DFT results

Within GLLB-SC, Si<sub>3</sub>GeSn<sub>2</sub> in Imm2, No. 44 (+0.5% biaxial strain parallel to (001)) is found to have a calculated lowest direct band-gap energy E<sub>dir</sub> of 0.438 eV.
Within DFT (LDA), ZnPbO<sub>2</sub> in P4mm, No. 99 ([100] axis strained uniaxially by -3%) is found to have a calculated lowest direct band-gap energy E<sub>dir</sub> of 2.012 eV.
4H-zinc monosulfide (initially P63mc, polymorph 2) was studied in HSE06@PBE, where its calculated lowest direct band-gap energy E<sub>dir</sub> equals 3.197 eV. Experimentally, it has a band gap of 3.85 eV (4H).
Bi<sub>2</sub>Te<sub>2</sub>Se in R-3m, No. 166 (-3% biaxial strain parallel to (0001)) was studied in PBE+D3(BJ), where its calculated lowest direct band-gap energy E<sub>dir</sub> equals 0.294 eV. Measurements on unstrained Bi2Te2Se (R-3m) find a band gap of 0.3 eV.
Within HSE06@PBE, ordered ZnS<sub>0.5</sub>Se<sub>0.5</sub> in P-4m2, No. 115 (+2% biaxial strain parallel to (001)) is found to have a calculated lowest direct band-gap energy E<sub>dir</sub> of 2.404 eV.
Mg<sub>2</sub>TlInH<sub>6</sub> in P4/mmm, No. 123 (+3.6% biaxial strain parallel to (100)) was studied in DFT (PBE) (remark: doubtful: the gap is so narrow that the bands may be crossed or inverted), where its calculated lowest direct band-gap energy E<sub>dir</sub> equals 1.731 eV.
Within DFT (LDA), gamma-trigermanium tetranitride (-1% biaxial strain parallel to (111)) is found to have a calculated lowest direct band-gap energy E<sub>dir</sub> of 2.162 eV.
Ta2O5 in Pbam (-3% biaxial strain in the (001) plane) was studied in PBE0, where its calculated lowest direct band-gap energy E<sub>dir</sub> equals 5.225 eV. In experiments on unstrained Ta2O5 (Amm2), the band gap is 4.0 eV (powder, diffuse reflectance).